DFT results

As measured, AlP (F-43m) has a band gap of 2.45 eV (zincblende, 298 K, indirect). PBE0 gives zinc blende aluminium phosphide [F-43m] a theoretical Eg of 3.12 eV.
DFT-PBEsol predicts that a sheet of GaSe (+1% uniaxial strain along a shortest lattice vector) has a theoretical Eg of 2.01 eV.
Experimentally, Ga0.5In0.5Sb (alloy, F-43m) has a band gap of 0.43 eV. PBE0 gives trigonal GaInSb2 [P3m1] (remark: doubtful: the step to a band edge, which was taken from another method's bands, may not hold here) a theoretical Eg of 0.78 eV.
hybrid DFT (HSE06) predicts that Hf2ZrGeO8 [P2] has a theoretical Eg of 5.57 eV.
HSE06@PBE predicts that CsKF2 [P4/mmm] (on the lattice of CsRbF2) has a theoretical Eg of 6.79 eV.
DFT-PBEsol gives trigonal WMoS3Se [P3m1] (+2.4% biaxial strain in the (0001) plane) a theoretical Eg of 0.49 eV.
DFT (LDA) gives ScCuCdAl [F-43m] (on the lattice of ScAuCdAl) a theoretical Eg of 0.00 eV.
TPSS predicts that tetragonal HfSi4C3Ge2 [I-4m2] has a theoretical Eg of 0.00 eV.
DFT-PBEsol gives rhombohedral Ag2SnWO6 [R-3] a theoretical Eg of 1.69 eV.
RPBE gives TiNbSiGe [Pmm2] (+2% biaxial strain in the (001) plane, other dimensions held) a theoretical Eg of 0.00 eV.
PBE0@PBE predicts that orthorhombic AlB5N6 [Amm2] has a theoretical Eg of 5.41 eV.
As measured, SnO2 (phase not stated) has a band gap of 3.6 eV (macroscopic bulk). GW (G0W0@PBEsol) gives anatase-type SnO2 [I41/amd] a theoretical Eg of 3.18 eV.
MS2 predicts that hexagonal LiBaP [P-6m2] (on the lattice of LiBaAs) has a theoretical Eg of 0.98 eV.
Measurements on RuGe (P213) find a band gap of 0.15 eV (B20 cubic, ceramic, electrical resistivity). PBE0@PBE gives B20 RuGe [P213] (remark: doubtful: the step to a band edge, which was taken from another method's bands, may not hold here) a theoretical Eg of 0.77 eV.
Experimentally, unstrained ZnS (sphalerite, F-43m) has a band gap of 3.6 eV (at Γ). GW (G0W0@PBE) gives sphalerite (zinc sulphide) (+0.8% biaxial strain in the (001) plane) a theoretical Eg of 3.26 eV.
When SrO (Fm-3m) at ambient pressure is measured, the band gap is 5.8 eV. WC gives rock salt strontia [Fm-3m] (at 8 GPa) a theoretical Eg of 3.17 eV.
DFT (LDA) gives monoclinic Hf3Zr3C2N2 [Pm] (+1.6% biaxial strain in the (010) plane, other dimensions held) a theoretical Eg of 0.00 eV.
DFT (r2SCAN) gives a two-dimensional (2D) nanosheet of BiSbSeTe2 a theoretical Eg of 0.94 eV.
HSE06+D3(BJ) gives orthorhombic AlB2N3 [Cmc21] a theoretical Eg of 5.53 eV.
DFT-PBE gives a two-dimensional (2D) nanosheet of Ga2TeSe a theoretical Eg of 1.23 eV.
GW (G0W0@PBE) gives In2GaAlAs4 [Cm] a theoretical Eg of 0.96 eV.
DFT-PBE predicts that cubic AgAl5S8 [F-43m] (at 6 GPa) has a theoretical Eg of 1.45 eV.
In the lab, unstrained LaNi5 (P6/mmm) shows a band gap of 0 eV (a metal, no gap). PW91 predicts that CaCu5-type LaNi5 [P6/mmm] (-1.6% biaxial strain in the (0001) plane) has a theoretical Eg of 0.00 eV.
As measured, unstrained SrSnO3 (Pnma) has a band gap of 4.16 eV. HSEsol gives SrSnO3 [Pm-3m] (on the lattice of SrRuO3) a theoretical Eg of 4.32 eV.
hybrid DFT (HSE06) predicts that cubic Rb4TiSe4 [P-43m] has a theoretical Eg of 3.21 eV.
Experimentally, LaNbO4 (C2/c) has an optical gap of 4.35 eV (from a fit that allows for excitons, at an unstated temperature, by diffuse reflectance, on a powder). PBE0@PBE gives LaNbO4 [P-4m2] a theoretical Eg of 4.12 eV.
HSEsol predicts that trigonal hafnium monocarbide [P3m1] has a theoretical Eg of 0.00 eV.
DFT (r2SCAN) gives tetragonal MoFeNi2 [P4/mmm] a theoretical Eg of 0.00 eV.
DFT (r2SCAN) gives rhombohedral TiNb3WC5 [R3m] a theoretical Eg of 0.00 eV.
Experiment gives ZrO2 (phase not stated) a band gap of 5.8 eV (gate oxide). DFT-PBE predicts that anatase-type zirconium dioxide has a theoretical Eg of 3.87 eV.
PBE+D3 predicts that AlB3N4 [P-6m2] has a theoretical Eg of 2.55 eV.
Measurements on NiTi (austenite, Pm-3m) find a band gap of 0 eV (metallic, no gap). DFT (LDA) predicts that tetragonal NiTi [P4/mmm] has a theoretical Eg of 0.00 eV.